At the MACE-MPA-0 (machine-learned potential) level, Sc2IrPt (P4/mmm) shows an elastic stiffness c44 of 71.58 GPa, a Poisson's ratio νH in the Hill approximation of 0.358, a polycrystalline longitudinal sound velocity of 4.343 km s⁻¹, an aggregate shear-wave velocity VS of 2.042 km s⁻¹ and a Debye temperature ΘD from the average sound velocity of 264.5 K. According to PBEsol, InAl4N2P3 (R3m) has an elastic stiffness c44 of 39.44 GPa, a Poisson's ratio νH in the Hill approximation of 0.308, a Vickers hardness HV from an empirical formula of 6.826 GPa, a polycrystalline longitudinal sound velocity of 7.002 km s⁻¹, an aggregate shear-wave velocity VS of 3.687 km s⁻¹ and a Debye temperature ΘD from the average sound velocity of 475.9 K. According to PET-MAD-S 1.6 (machine-learned potential), LaIr2In2 (I4/mmm) has an elastic stiffness c44 of 13.74 GPa, a Poisson's ratio νH in the Hill approximation of 0.409, a polycrystalline longitudinal sound velocity of 3.533 km s⁻¹, an aggregate shear-wave velocity VS of 1.388 km s⁻¹ and a Debye temperature ΘD from the average sound velocity of 167.1 K. According to PET-MAD-S 1.6 (machine-learned potential), Cu5Al11 (P4mm) has an elastic stiffness c44 of 42.13 GPa and a Poisson's ratio νH in the Hill approximation of 0.293. Measurements on CaRuO3 (orthorhombic distorted perovskite, Pnma) find a Debye temperature of 370 K (ceramic, calorimetric, from T^3 term, 3-10 K, thermal-relaxation calorimetry). According to MACE-MPA-0 (machine-learned potential), CaRuO3 (P6322) has an elastic stiffness c44 of 43.42 GPa, a Poisson's ratio νH in the Hill approximation of 0.321, a polycrystalline longitudinal sound velocity of 5.969 km s⁻¹, an aggregate shear-wave velocity VS of 3.066 km s⁻¹ and a Debye temperature ΘD from the average sound velocity of 429.4 K. According to PET-OMat-S (machine-learned potential), Sc4Y4As4Bi3Sb (R3m) has an elastic stiffness c44 of 49.61 GPa, a highest zone-center phonon frequency of the computed cell of 219.1 1/cm, an E_mix (ref. ScYAsSb and ScYAsBi, both R3m) of 1.344 meV atom⁻¹, a Poisson's ratio νH in the Hill approximation of 0.273, a polycrystalline longitudinal sound velocity of 4.179 km s⁻¹ and an aggregate shear-wave velocity VS of 2.334 km s⁻¹. At the AM05 level, Zn2PBr (I-42d) shows an elastic stiffness c44 of 23.95 GPa, a Poisson's ratio νH in the Hill approximation of 0.329, a polycrystalline longitudinal sound velocity of 4.052 km s⁻¹, an aggregate shear-wave velocity VS of 2.045 km s⁻¹ and a Debye temperature ΘD from the average sound velocity of 238.1 K. At the EAM (force field) level, Fe4Pt5 (I4/mmm) shows an elastic stiffness c44 of 92.23 GPa, a highest zone-center phonon frequency of the computed cell of 279.3 1/cm, a Poisson's ratio νH in the Hill approximation of 0.372, a polycrystalline longitudinal sound velocity of 4.217 km s⁻¹, an aggregate shear-wave velocity VS of 1.905 km s⁻¹ and a Debye temperature ΘD from the average sound velocity of 271.8 K. At the PET-OMAD-S (machine-learned potential) level, YSc4Pd5 (P4/mmm) shows an elastic stiffness c44 of 40.86 GPa, a Poisson's ratio νH in the Hill approximation of 0.352, a polycrystalline longitudinal sound velocity of 4.584 km s⁻¹, an aggregate shear-wave velocity VS of 2.190 km s⁻¹ and a Debye temperature ΘD from the average sound velocity of 279.6 K. According to EAM (force field), ZrTaAg (P4/nmm) has an elastic stiffness c44 of 67.02 GPa, a Poisson's ratio νH in the Hill approximation of 0.353, a polycrystalline longitudinal sound velocity of 4.154 km s⁻¹, an aggregate shear-wave velocity VS of 1.982 km s⁻¹ and a Debye temperature ΘD from the average sound velocity of 246.4 K. According to SevenNet-l3i5 (machine-learned potential), stannite Cu2HgGeTe4 (I-42m) has an elastic stiffness c44 of 21.97 GPa, a Poisson's ratio νH in the Hill approximation of 0.339, a polycrystalline longitudinal sound velocity of 3.222 km s⁻¹, an aggregate shear-wave velocity VS of 1.589 km s⁻¹ and a Debye temperature ΘD from the average sound velocity of 171.7 K. At the MACE-MPA-0 (machine-learned potential) level, NbRu3Ge2 (P4/mmm) shows an elastic stiffness c44 of 67.03 GPa, a Poisson's ratio νH in the Hill approximation of 0.359, a polycrystalline longitudinal sound velocity of 5.833 km s⁻¹, an aggregate shear-wave velocity VS of 2.739 km s⁻¹ and a Debye temperature ΘD from the average sound velocity of 375.7 K. At the PET-OMAD-S (machine-learned potential) level, SrB2C2 (I4/mcm) shows an elastic stiffness c44 of 57.02 GPa, a Poisson's ratio νH in the Hill approximation of 0.215, a polycrystalline longitudinal sound velocity of 8.230 km s⁻¹, an aggregate shear-wave velocity VS of 4.961 km s⁻¹ and a Debye temperature ΘD from the average sound velocity of 721.7 K. At the rev-vdW-DF2 level, AlSeCl (P3m1) shows an elastic stiffness c44 of 5.46 GPa and a Poisson's ratio νH in the Hill approximation of 0.266. At the PET-OMat-S (machine-learned potential) level, SrPd4Bi2 (I4/mcm) shows an elastic stiffness c44 of 13.99 GPa and a Poisson's ratio νH in the Hill approximation of 0.421. According to PET-MAD-S 1.6 (machine-learned potential), Cs4Na4Tl4Bi3Sb (R3m) has an elastic stiffness c44 of 8.10 GPa, a highest zone-center phonon frequency of the computed cell of 193.2 1/cm, an E_mix (ref. CsNaTlBi and CsNaTlSb, both R3m) of -0.042 meV atom⁻¹, a Poisson's ratio νH in the Hill approximation of 0.279, a polycrystalline longitudinal sound velocity of 2.037 km s⁻¹ and an aggregate shear-wave velocity VS of 1.128 km s⁻¹. At the PET-OMat-S (machine-learned potential) level, Sc2Ni2BiSb (R3m) shows an elastic stiffness c44 of 62.67 GPa and a Poisson's ratio νH in the Hill approximation of 0.236. At the MACE-MPA-0 (machine-learned potential) level, Ta2MnRu (P4/mmm) shows an elastic stiffness c44 of 93.42 GPa, a Poisson's ratio νH in the Hill approximation of 0.328, a polycrystalline longitudinal sound velocity of 5.058 km s⁻¹, an aggregate shear-wave velocity VS of 2.558 km s⁻¹ and a Debye temperature ΘD from the average sound velocity of 345.9 K. At the MACE-MPA-0 (machine-learned potential) level, YAlCO (P63mc) shows an elastic stiffness c44 of 98.60 GPa, a Poisson's ratio νH in the Hill approximation of 0.250, a polycrystalline longitudinal sound velocity of 8.099 km s⁻¹, an aggregate shear-wave velocity VS of 4.678 km s⁻¹ and a Debye temperature ΘD from the average sound velocity of 647.6 K. According to SevenNet-0 (machine-learned potential), Hf2Ni2Ga (P4/mbm) has an elastic stiffness c44 of 35.50 GPa, a Poisson's ratio νH in the Hill approximation of 0.419, a polycrystalline longitudinal sound velocity of 4.093 km s⁻¹, an aggregate shear-wave velocity VS of 1.526 km s⁻¹ and a Debye temperature ΘD from the average sound velocity of 205.2 K. At the SevenNet-l3i5 (machine-learned potential) level, BaBeAsH (P3m1) shows an elastic stiffness c44 of 28.22 GPa, a Poisson's ratio νH in the Hill approximation of 0.295, a polycrystalline longitudinal sound velocity of 4.440 km s⁻¹, an aggregate shear-wave velocity VS of 2.395 km s⁻¹ and a Debye temperature ΘD from the average sound velocity of 296.3 K. According to EAM (force field), FeNi2 (I4/mmm) has an elastic stiffness c44 of 241.4 GPa, a Poisson's ratio νH in the Hill approximation of 0.284, a polycrystalline longitudinal sound velocity of 7.125 km s⁻¹, an aggregate shear-wave velocity VS of 3.913 km s⁻¹ and a Debye temperature ΘD from the average sound velocity of 593.4 K. According to PET-MAD-S 1.6 (machine-learned potential), IrPt8 (I4/mmm) has an elastic stiffness c44 of 61.15 GPa, a Poisson's ratio νH in the Hill approximation of 0.395, a polycrystalline longitudinal sound velocity of 3.764 km s⁻¹, an aggregate shear-wave velocity VS of 1.567 km s⁻¹ and a Debye temperature ΘD from the average sound velocity of 212.8 K. According to SevenNet-l3i5 (machine-learned potential), Y2PdSe (R-3m) has an elastic stiffness c44 of 23.67 GPa, a Poisson's ratio νH in the Hill approximation of 0.379, a polycrystalline longitudinal sound velocity of 3.610 km s⁻¹, an aggregate shear-wave velocity VS of 1.596 km s⁻¹ and a Debye temperature ΘD from the average sound velocity of 182.4 K. Experimentally, SrRuO3 (Pnma) has a Poisson's ratio of 0.343 (polycrystal, 97% dense, ultrasonic pulse-echo), a longitudinal speed of sound of 6.31 km/s (at 97% of the theoretical density, at room temperature, by ultrasonic pulse-echo, on a sintered polycrystal), a transverse speed of sound of 3.08 km/s (at 97% of the theoretical density, at room temperature, by ultrasonic pulse-echo, on a sintered polycrystal) and a Debye temperature of 413 K (polycrystal, calorimetric, T^3 term of the low-temperature specific heat). Experimentally, SrRuO3 (perovskite, Pnma) has an ordered moment of 1.4 μB (for Ru, neutron diffraction). At the HSE06 level, cubic SrRuO3 (Pm-3m) shows an elastic stiffness c44 of 79.80 GPa, a maximum local spin moment of 1.244 μ_B, a Poisson's ratio νH in the Hill approximation of 0.291, a polycrystalline longitudinal sound velocity of 7.120 km s⁻¹, an aggregate shear-wave velocity VS of 3.864 km s⁻¹ and a Debye temperature ΘD from the average sound velocity of 560.4 K. At the PBEsol level, CoSi (R-3m) shows an elastic stiffness c44 of 4.75 GPa and a maximum local spin moment of 0.469 μ_B. At the SevenNet-l3i5+D3(BJ) (machine-learned potential) level, Sc2Te3 (R-3c) shows an elastic stiffness c44 of 17.26 GPa, a Poisson's ratio νH in the Hill approximation of 0.359, a polycrystalline longitudinal sound velocity of 3.593 km s⁻¹, an aggregate shear-wave velocity VS of 1.687 km s⁻¹ and a Debye temperature ΘD from the average sound velocity of 183.5 K. At the SevenNet-0 (machine-learned potential) level, MgBeSnPbP4 (I-4) shows an elastic stiffness c44 of 19.29 GPa, a highest zone-center phonon frequency of the computed cell of 492.2 1/cm, an E_mix (ref. MgBeSn2P4 and MgBePb2P4, both I-4) of 18.18 meV atom⁻¹, a Poisson's ratio νH in the Hill approximation of 0.384, a polycrystalline longitudinal sound velocity of 4.240 km s⁻¹ and an aggregate shear-wave velocity VS of 1.839 km s⁻¹. At the PET-OMAD-S (machine-learned potential) level, Nb6WRh (I4/mmm) shows an elastic stiffness c44 of 44.88 GPa, a Poisson's ratio νH in the Hill approximation of 0.364, a polycrystalline longitudinal sound velocity of 4.889 km s⁻¹, an aggregate shear-wave velocity VS of 2.257 km s⁻¹ and a Debye temperature ΘD from the average sound velocity of 295.6 K. At the PET-OMat-S (machine-learned potential) level, Zr3Fe2Cu (P4/mmm) shows an elastic stiffness c44 of 36.94 GPa, a Poisson's ratio νH in the Hill approximation of 0.349, a polycrystalline longitudinal sound velocity of 4.961 km s⁻¹, an aggregate shear-wave velocity VS of 2.387 km s⁻¹ and a Debye temperature ΘD from the average sound velocity of 314.1 K. According to SevenNet-0 (machine-learned potential), La3Rh2Ga3 (P-62m) has an elastic stiffness c44 of 13.00 GPa, a highest zone-center phonon frequency of the computed cell of 143.1 1/cm, a Poisson's ratio νH in the Hill approximation of 0.445, a polycrystalline longitudinal sound velocity of 3.157 km s⁻¹, an aggregate shear-wave velocity VS of 0.996 km s⁻¹ and a Debye temperature ΘD from the average sound velocity of 117.2 K. According to HSE06, Fr3Cu3Sb2 (R-3m) has an elastic stiffness c44 of 6.87 GPa, a Poisson's ratio νH in the Hill approximation of 0.363, a polycrystalline longitudinal sound velocity of 1.923 km s⁻¹, an aggregate shear-wave velocity VS of 0.893 km s⁻¹ and a Debye temperature ΘD from the average sound velocity of 89.43 K.